[GGA-PBE] PdCoGe [P-62m]: ρ = 9.580 g/cm^3, mean nearest-neighbour distance = 2.431 Å, lattice constant a = 6.197 Å, lattice constant c = 3.721 Å, average of the 4 shortest interatomic distances from the Co site = 2.394 Å
[rigid-ion Morse (force field)] orthorhombic tridymite (SiO2) [C222_1], -4.5% uniaxial strain along [010] (remark: doubtful: it relaxed to a cell whose proportions differ from the given one's by over 8%): volume per atom = 14 Å3/atom; vs experiment: unstrained SiO2 (C2221): volume = 15.08 Å³/atom (diffraction)
[GGA-PBEsol] Pb2SSe [P4/mmm], +3% uniaxial strain along [001], other dimensions held: frequency of the lowest Γ-point optical mode (negative values denote imaginary frequencies) = -60.80 cm⁻¹
[MACE-MPA-0 (machine-learned potential)] AlIn2ScO6 [Cm]: frequency of the lowest Γ-point optical mode (negative values denote imaginary frequencies) = 65.46 cm⁻¹
[GGA-PBEsol] Ga6N5P [Cm], +1.5% biaxial strain in the (001) plane: first-shell N bond distance (max.) = 2.039 Å, out-of-plane strain ε⊥ for the (001) orientation = -1.122 %
[CHGNet 0.3.0 (machine-learned potential)] SnGe9Si6 [P3m1]: volume per atom = 23 Å3/atom
[GGA-PBE] Sn3VS8, freestanding sheet, +0.75% biaxial strain in its plane (remark: doubtful: the cells may be in different spin or electronic states, so their differences needn't come from the stated change): net magnetic moment μ = 0.1 μB/atom
[PBE+D3(BJ)] Ca3SiGe5 [R3], -2.4% biaxial strain in the (0001) plane, other dimensions held: N(E) within ~0.2 eV of EF = 0.107 states/eV per atom, ΔE vs. the undeformed cell = 12.94 meV atom⁻¹, mean in-plane stress (negative in compression) = -4.104 GPa
[GGA-PBEsol] Ti2SrPbO6 [P4mm], +3% uniaxial strain along [110], other dimensions held (remark: doubtful): electron effective mass m* = 0.66 m_0
[GGA-PBE] SnPb2Se4 [Ama2], on the lattice of Pb2SnS4: mean nearest-neighbour distance = 2.678 Å, average distance from the Se site to its first coordination shell = 2.557 Å
[PET-OMAD-S (machine-learned potential)] VNbTi2N4 [Pmmm], -1% biaxial strain in the (001) plane: volume per atom = 9 Å3/atom
[GGA-PBE] NiHfSi2 [Pmn2_1], -1.5% uniaxial strain along [100]: computed bandgap = 0.0 eV